According to DFT-r2SCAN, hexagonal lithium peroxide (P6$_3$/mmc, #194) (+2% biaxial (11$\bar{2}$0) strain at constant perpendicular cell length) (remark: without LO-TO splitting) has a top zone-centre optical mode of 823 cm⁻¹. As measured, unstrained LiO (P63/mmc) has a highest zone-centre phonon of 790 cm⁻¹ (powder, Raman).